Calculated properties

## ordered Sc<sub>0.125</sub>In<sub>0.5</sub>Al<sub>0.375</sub>N [Pm, monoclinic], keeping the ScGa<sub>4</sub>Al<sub>3</sub>N<sub>8</sub> lattice
r²SCAN results
theoretical electronic band gap: 1.70 eV

## cubic BTO, Pm-3m starting model
PBE0 results
theoretical electronic band gap: 3.83 eV
experimental value: band gap 3.41 eV (thermal gap from high-temperature equilibrium conductivity (above 600 C), conductivity minimum vs PO2)

## InGaTe2 [I4/mcm], +2.4% uniaxial strain along [001]
PBE results
theoretical electronic band gap: 0.00 eV

## EuYN2 [P-6m2], at 5 GPa
PBEsol results
remark: doubtful
theoretical electronic band gap: 0.00 eV

## ScInGaAlN4 [P1], P1 order with 56% unlike pairs
HSE06 results
theoretical electronic band gap: 2.92 eV

## ordered GaP<sub>0.75</sub>Sb<sub>0.25</sub> [Amm2, orthorhombic]
PBE results
theoretical electronic band gap: 0.21 eV

## diamond (carbon), -1% (001) biaxial strain
PBE results
theoretical electronic band gap: 3.99 eV
experimental value: unstrained C (diamond, Fd-3m): band gap 5.5 eV (298 K)

## lanthanum indate [R-3c, rhombohedral]
PBEsol results
theoretical electronic band gap: 2.95 eV

## A-type yttria
PBE0@PBE results
theoretical electronic band gap: 6.76 eV
experimental value: Y2O3 (cubic, Ia-3): band gap 5.6 eV

## AlGaInSb<sub>3</sub> [Imm2, orthorhombic], -1% (100) biaxial strain
LAK results
theoretical electronic band gap: 0.83 eV

## cubic perovskite lead metastannate
GW (G0W0 from LDA) results
theoretical electronic band gap: 2.44 eV
experimental value: PbSnO3 (Fd-3m): band gap 2.8 eV (powder, UV-vis diffuse reflectance)

## InBN<sub>2</sub> [Cm, monoclinic], under 12 GPa
LDA results
theoretical electronic band gap: 0.00 eV

## NaIO2F2 [Cmcm], +1.2% biaxial strain in the (010) plane
SCAN results
theoretical electronic band gap: 4.60 eV

## InBi<sub>2</sub>SbSe<sub>6</sub>, 2D sheet
PBE0@PBE results
theoretical electronic band gap: 1.93 eV

## Zr<sub>2</sub>PbBaO<sub>6</sub> [P4/mmm, tetragonal]
PBE0@PBE results
theoretical electronic band gap: 5.34 eV

## copper iodide [P4/nmm, tetragonal], ε_[110] = -2%, uniaxial
r²SCAN+rVV10 results
theoretical electronic band gap: 1.98 eV
experimental value: unstrained CuI (F-43m): band gap 2.95 eV (298 K)

## Sn<sub>4</sub>PbS<sub>5</sub> [I4/mmm, tetragonal], ε_[110] = -2%, uniaxial
PBEsol results
theoretical electronic band gap: 0.00 eV

## ordered Ge<sub>0.2</sub>Si<sub>0.8</sub>C [I-4, tetragonal]
mBJ results
theoretical electronic band gap: 2.41 eV

## diphosphorus triselenide [P2<sub>1</sub>/c, monoclinic]
HSE06@PBE results
theoretical electronic band gap: 1.52 eV

## Ta2O5 [Cmmm], -1.6% uniaxial strain along [001]
HSE06@PBE results
theoretical electronic band gap: 4.00 eV
experimental value: Ta2O5 (phase not stated): band gap 4.0 eV (n-type)

## CoF2 [P42/mnm], +0.8% biaxial strain in the (001) plane
PBEsol results
remark: doubtful: the gap is so narrow that the bands may be crossed or inverted
theoretical electronic band gap: 0.07 eV

## ZnCd<sub>2</sub>STe<sub>2</sub> [Imm2, orthorhombic], +1% (001) biaxial strain
HSE06@PBE results
theoretical electronic band gap: 1.55 eV

## ordered InGa<sub>0.5</sub>Al<sub>0.5</sub>O<sub>3</sub> [P-6m2, hexagonal], (0001) plane strained biaxially by +3.6%, remaining dimensions unchanged
PBE0@PBE results
theoretical electronic band gap: 3.58 eV

## GeTiO<sub>4</sub> [P-6m2, hexagonal]
HSE06 results
theoretical electronic band gap: 5.81 eV

## HfSSe [P3m1, trigonal]
B3PW91 results
theoretical electronic band gap: 1.74 eV

## ScAlN2 [R-3m]
rev-vdW-DF2 results
theoretical electronic band gap: 0.77 eV

## TiSiC2 [P3m1]
HSE06 results
theoretical electronic band gap: 1.87 eV

## tetragonal PTO [P4mm, tetragonal], +3.6% (100) biaxial strain
GW (G0W0 from PBE) results
theoretical electronic band gap: 3.34 eV

## SnAuIn<sub>3</sub> [Cm, monoclinic]
PBEsol results
theoretical electronic band gap: 0.00 eV

## ordered In<sub>0.375</sub>Ga<sub>0.5</sub>Al<sub>0.125</sub>Te [P3m1, trigonal]
HSE06@PBE results
theoretical electronic band gap: 0.71 eV

## 3R-silver aluminum oxide
PBE results
theoretical electronic band gap: 1.40 eV
experimental value: band gap 3.2 eV (3-layer polytype, powder, diffuse reflectance)

## ZrSi<sub>4</sub>C<sub>3</sub>Ge<sub>2</sub> [P3m1, trigonal]
rev-vdW-DF2 results
theoretical electronic band gap: 0.00 eV